r2SCAN gives neutral Lu<sub>Y</sub> (site 1 of 2) in LaY<sub>2</sub>Lu<sub>3</sub>O<sub>9</sub> (Cm) (30-atom simulation cell) a calculated largest spacing between adjacent energy levels near the Fermi level of 4.166 eV and a calculated HOMO-LUMO energy gap ΔE<sub>HL</sub> of 4.166 eV.
HSE06 predicts that Na2HgSe2 (I4/mmm) has a calculated largest spacing between adjacent energy levels near the Fermi level of 1.955 eV and a calculated HOMO-LUMO energy gap ΔE<sub>HL</sub> of 1.955 eV.
HSE06 predicts that Ba<sub>2</sub>WO<sub>5</sub> (Pnma) has a calculated largest spacing between adjacent energy levels near the Fermi level of 4.273 eV and a calculated HOMO-LUMO energy gap ΔE<sub>HL</sub> of 4.273 eV. Experiment gives it a band gap of 3.9 eV (powder, UV-vis diffuse reflectance).
LDA predicts that neutral V<sub>La</sub> in LaAgOSe (P4/nmm) (32-atom simulation cell) has a calculated largest spacing between adjacent energy levels near the Fermi level of 1.135 eV and a calculated HOMO-LUMO energy gap ΔE<sub>HL</sub> of 0.000 eV.